Calculated properties

HSE06 hybrid DFT predicts that δ′-dititanium nitride ((001) biaxial strain, ε = -1%) has a volume of 12.2 Å³ per atom. Experimentally, unstrained Ti2N (I41/amd) has a volume of 12.58 Å³/atom (diffraction).